Calculated properties

1. tetragonal Na3PS4 (P-421c): HSEsol (remark: without LO-TO splitting) highest-frequency Γ mode without LO–TO splitting 583 cm^-1 [measured: highest zone-centre phonon = 570 cm⁻¹ (powder, 100 K, Raman)]